Sc3In2Al2N7 (R-3m), +2% biaxial strain in the (0001) plane | PBE0 | mean atomic volume 11.1 Å^3/atom
In3PAs2 (I-4m2) | PET-MAD-S 1.6 (machine-learned potential) | formation enthalpy -0.37 eV per atom
Al4BaO8Sr (P-31m) | r2SCAN+D3(BJ)-ATM | mean atomic volume 13.5 Å^3/atom
S3Se2TeZn6 (P3m1), +0.75% isotropic strain within the (0001) plane | SevenNet-l3i5+D3(BJ) (machine-learned potential) | min. optical phonon freq. at Γ (imag. as negative) 22.58 cm-1
HfNb8 (I4/mmm) | r2SCAN meta-GGA | mean atomic volume 18.5 Å^3/atom
BiBrS (P2_1/m) | HSE06+D3 | unit-cell parameter a 6.188 angstrom | unit cell dimension b 4.093 angstrom | cell parameter along the c axis 7.374 angstrom | ρ 5.708 g/cm³ | average nearest-neighbor distance 2.746 angstrom | ∠(a, c) of the conventional cell 90.92 degrees [measured: BiBrS (Pnma): density 6.83 g/cm³ (298 K, X-ray)]
BaP3 (C2/m), +3% (100) biaxial strain, out-of-plane dimension fixed | TASK | calculated minimum direct band gap 1.468 eV
Cu2Pd (C2/m), uniaxial strain ∥ [100]: +2.4% | WC | near-Fermi-level density of states (DOS, window half-width ≈ 0.2 eV) 0.375 states/eV per atom
HfRh9V2 (P-3m1), -0.8% isotropic strain within the (0001) plane | r2SCAN meta-GGA (remark: without LO-TO splitting) | highest phonon wavenumber at q = 0 (without LO–TO splitting) 276 cm-1
PPb (R3m) | r2SCAN meta-GGA | near-Fermi-level density of states (DOS, window half-width ≈ 0.2 eV) 0.201 states/eV per atom | average band velocity magnitude at EF 5.756 10⁵ m/s
Al2InMg3Y6 (Immm), +3% shear deformation between [010] and [001] | HSE06 hybrid DFT | calculated E_gap 0.00 eV
AgPtTi4 (Cmmm) | HSE06 hybrid DFT (remark: doubtful: it relaxed to a cell whose proportions differ from the given one's by over 8%) | calculated E_gap 0.00 eV
P3Y2Zr (I4/mmm), +1% isotropic strain within the (001) plane | HSE06 hybrid DFT | calculated E_gap 0.00 eV
GaCl3 (P-1) | SevenNet-0+D3(BJ) (machine-learned potential) | min. optical phonon freq. at Γ (imag. as negative) 36.57 cm-1
B2Fe3Ni (Fmm2) | DFT (PBEsol) | net spin moment 0.97 Bohr magnetons per atom
B4InN5 (Imm2), at a pressure of 4.5 GPa | HSE06 hybrid DFT | calculated minimum direct band gap 3.562 eV
AlCdIr2 (P4/mmm) | HSE03 | Debye temperature from elastic wave velocities 349.0 K
Ge3La2Ni4Zn (P-4m2), in the La2Rh4ZnGe3 lattice | DFT (PBEsol) | min. optical phonon freq. at Γ (imag. as negative) 58.68 cm-1
AsCs3O4 (P6_3) | SevenNet-0 (machine-learned potential) | VRH shear modulus G 3.84 GPa | Young's modulus E in the Hill approximation 10.26 GPa | elastic modulus C11 12.35 GPa | elastic modulus C12 8.40 GPa | elastic modulus C13 8.43 GPa | elastic modulus C33 20.09 GPa
6H-CdI2 (P3m1) | HSE06+D3(BJ) | min. optical phonon freq. at Γ (imag. as negative) 16.55 cm-1
Al3Zn2Sn (P4/mmm) | DFT-LDA | near-Fermi-level density of states (DOS, window half-width ≈ 0.2 eV) 0.435 states/eV per atom
MoSi2-type AlCr2 | r2SCAN meta-GGA | unit-cell parameter a 2.929 angstrom | cell parameter along the c axis 8.638 angstrom | ρ 5.869 g/cm³ | average nearest-neighbor distance 2.443 angstrom | min. Cr–1NN distance 2.356 angstrom | maximum distance from Cr to its first-shell neighbors 2.356 angstrom [measured: a = 3.004, c = 8.647 Å (C48 type), density 5.633 g/cm³ (X-ray)]
InTi5 (P2/m) | r2SCAN meta-GGA | unit-cell parameter a 4.149 angstrom | unit cell dimension b 4.106 angstrom | cell parameter along the c axis 6.610 angstrom | ρ 5.500 g/cm³ | average nearest-neighbor distance 2.870 angstrom | average distance d_avg from In to the 12 nearest atoms 2.961 angstrom
Cd2SnSiAs4 (I-4) | HISS | conduction-band effective mass 0.07 m₀
Nb2GaC (R-3m) | SCAN | mean atomic volume 14.6 Å^3/atom
GeNa2S3SeZn (Cm) | DFT-LDA | conduction-band effective mass 0.22 m₀
CoSn4 (Ccce) | DFT-LDA (remark: doubtful: it includes the strain energy of another functional's geometry) | formation enthalpy -0.12 eV per atom
SnGe3Si8 (P3m1) | HSE06 hybrid DFT | calculated E_gap 0.53 eV
Sr4HfPbO8 (P2/m) | DFT (PBEsol) | polycrystalline longitudinal sound velocity 5.173 km s⁻¹ | speed of sound (shear waves, polycrystal) 2.812 km s⁻¹ | Debye temperature from elastic wave velocities 378.7 K
Pb3Hf2SnO9 (P3m1) | MACE-MPA-0 (machine-learned potential) (remark: without LO-TO splitting) | highest phonon wavenumber at q = 0 (without LO–TO splitting) 740 cm-1
Mg3Hf2Ru (P4/mmm) | HSE06 hybrid DFT | near-Fermi-level density of states (DOS, window half-width ≈ 0.2 eV) 0.776 states/eV per atom
Cu2ZnSnSe4 (I-42m) | DFT (PBEsol) (remark: without LO-TO splitting) | highest phonon wavenumber at q = 0 (without LO–TO splitting) 223 cm-1 [measured: Cu2ZnSnSe4 (I-4): highest zone-centre phonon 236 cm⁻¹ (powder, Raman)]